We ran r2SCAN+D3(BJ)-ATM on a neutral nitrogen monovacancy (VN) in nitratine (NaNO$_3$) (R-3c) (30-atom supercell, elemental reference states) (remark: doubtful: it includes the strain energy of another functional's geometry) and found that its formation energy E$_f$ is 3.02 eV. When zinc-blende AlAs (F-43m) is calculated with vdW-DF-C09, the V/N is 23.4 Å³/atom. In the lab, AlAs (F-43m) shows a volume of 22.67 Å³/atom (diffraction). When a substitutional aluminum impurity at the germanium site (AlGe) in GeSb$_2$Te$_4$ (R-3m) (on 1 of 4 sublattice sites) is calculated with DFT-r2SCAN, the ΔE$_{sub}$ is -1.07 eV. We ran DFT-PBE on a neutral sulfur monovacancy (VS) (site 2 of 3) in a sheet of As$_4$S$_3$Se$_3$ (supercell of 30 atoms) (remark: doubtful) and found that its EA is 4.39 eV. We ran DFT (LDA) on Hf$_5$C$_4$N (R-3m) and found that its near-Fermi-level density of states (DOS, window half-width ≈ 0.4 eV) is 0.154 states/eV per atom. We ran DFT-PBE on a substitutional arsenic impurity at the sulfur site (AsS) (6-fold site) in a sheet of GeBi$_2$S$_2$Te$_2$ (on 1 of 8 sublattice sites) (remark: doubtful: the moment doesn't fit the electron count, so bands are partly filled on this k-mesh) and found that its calculated widest band gap in the vicinity of the Fermi level is 0.286 eV and its calculated energy gap between occupied and unoccupied states is 0.000 eV. When the (110) surface of Y$_2$Sc$_3$N$_5$ (I4/mmm) (4.7 Å thick film) is calculated with vdW-DF-cx, the calculated E$_g$ (direct) is 0.398 eV. When the (010) surface of TaWMo (Fmm2) (4.6 Å thick film) is calculated with DFT-PBE, the specific surface energy is 2.76 J/m². We ran PBE0@PBE on MgZnO$_2$ (P4/mmm) and found that its calculated electronic band gap is 3.98 eV. As measured, Mg0.5Zn0.5O (alloy) has a band gap of 4.5 eV (film, metastable solid solution). When the (100) surface of MnCoGe$_2$ (C2/m) (5.5 Å thick film) is calculated with DFT (LDA), the vacuum work function is 4.18 eV. We ran DFT-PBE on BaSi (Cmcm) (remark: doubtful: it includes the strain energy of another functional's geometry) and found that its formation energy from the elements is -0.41 eV atom⁻¹. When it is measured, the formation enthalpy is -100 kJ/mol (give or take 0.03, by Knudsen effusion). We ran DFT-PBEsol on the (10-10) surface of HfZr$_2$N$_3$ (P-3m1) (8.3 Å thick film) and found that its specific surface energy is 2.85 J/m². When CoNiSi$_2$ (Pmm2) is calculated with DFT-r2SCAN, the near-Fermi-level density of states (DOS, window half-width ≈ 0.2 eV) is 0.240 states/eV per atom, the ⟨v$_F$⟩ is 5.250 10⁵ m/s, the spin polarization near the Fermi level is -27.59 % and the highest spin moment of any atom is 0.538 μ_B. When the (010) surface of Ga3InN4 (Cm) (8.3 Å film) is calculated with DFT (LDA), the EA is 4.74 eV. When a sheet of delta-GaSe (P63mc) (2 layers) is calculated with PBE+D3(BJ), the mean NN distance is 2.468 Å, the height difference Δz between the highest and lowest atoms is 12.79 Å and the average layer spacing d$_{avg}$ is 7.963 Å. When the (001) surface of Ta$_2$B (Pbcn) (5.6 Å thick film) is calculated with DFT-PBE, the vacuum work function is 4.07 eV. When HfSn$_2$SSe$_5$ (Cm) is calculated with HSE06@PBE, the calculated electronic band gap is 0.79 eV. We ran PBE+D3(BJ) on a 2D form of MoSeTe (R3m) (N = 3 layers) and found that its cleavage energy is 0.67 J/m². When a substitutional sulfur impurity at the arsenic site (SAs) (site 5 of 6) in InGa$_4$AlAs$_6$ (P3m1) (with 4.17% sulfur) is calculated with DFT-PBEsol, the cell length a is 4.069 Å, the c-axis length is 19.99 Å, the average distance from the impurity site to the 4 nearest atoms is 2.512 Å and the volumetric strain based on volume per atom is 0.381 %. We ran DFT-PBEsol on the (10-10) surface of Zr2TaC3 (P-3m1) (5.6 Å film) and found that its near-Fermi-level density of states (DOS, window half-width ≈ 0.2 eV) is 0.373 states/eV per atom. When the (10-10) surface of NiAs-type CrSb (13.7 Å thick film) is calculated with WC, the near-Fermi-level density of states (DOS, window half-width ≈ 0.2 eV) is 0.509 states/eV per atom, the spin polarization near the Fermi level is 36.90 % and the highest spin moment of any atom is 2.947 μ_B. When the (110) surface of Fe$_3$Si (Fm-3m) (3.9 Å thick film) is calculated with DFT-PBEsol, the near-Fermi-level density of states (DOS, window half-width ≈ 0.2 eV) is 1.115 states/eV per atom, the spin polarization near the Fermi level is -41.65 % and the highest spin moment of any atom is 2.577 μ_B. When a neutral niobium monovacancy (VNb) in NbS$_2$ (P6$_3$/mmc) (supercell of 24 atoms) is calculated with PBE+D3(BJ), the near-Fermi-level density of states (DOS, window half-width ≈ 0.4 eV) is 0.614 states/eV per atom. When In$_2$Al$_3$B$_3$N$_8$ (Pm) is calculated with DFT-PBEsol, the mean interatomic distance between indium and its 4 nearest neighbouring atoms is 2.102 Å. When Mo substituting for Nb in HfTaNbC3 (I4mm) (1 in 5) is calculated with DFT-r2SCAN, the cell length a is 3.195 Å, the c-axis length is 13.54 Å, the average distance from the impurity site to the 6 nearest atoms is 2.272 Å and the volumetric strain based on volume per atom is -0.404 %. We ran r2SCAN+rVV10 on Sb substituting for Mo in TaMoS2Se2 (P-6m2) (under -3% of biaxial strain in the (0001) plane (on the ordered crystal's own axes), 1 in 4) (remark: doubtful) and found that its near-Fermi-level density of states (DOS, window half-width ≈ 0.4 eV) is 0.547 states/eV per atom. When a neutral oxygen monovacancy (VO) in a sheet of LiOH (supercell of 24 atoms) is calculated with WC (remark: doubtful), the IP is 4.84 eV. We ran DFT-PBEsol on the (100) surface of NiPdSi$_2$ (Pmn2$_1$) (5.1 Å thick film) and found that its mean NN distance is 2.278 Å, its extent of the slab's atomic coordinates along the surface normal is 3.413 Å and its minimum atomic pair distance r$_{min}$ is 2.225 Å. We ran PET-OMat-S+D3(BJ) (machine-learned potential) on Ga$_2$AlAs$_2$Sb (I-4m2) and found that its formation energy from the elements is -0.24 eV atom⁻¹. When SrPbMgMoO$_6$ (I-4) is calculated with DFT-PBE (remark: doubtful: the cell and its end members may not have kept one structure), the Sr$_2$MgMoO$_6$–Pb$_2$MgMoO$_6$ mixing energy (I4/m endmembers as reference) is -1.569 meV per atom. We ran SevenNet-l3i5+D3(BJ) (machine-learned potential) on LaYI6 (R3) and found that its formation energy from the elements is -1.79 eV atom⁻¹. We ran DFT-PBEsol on a neutral tantalum monovacancy (VTa) (site 1 of 2) in Ta$_3$NbC$_4$ (Cmmm) (32-atom supercell, elemental reference states) and found that its formation energy E$_f$ is 4.61 eV.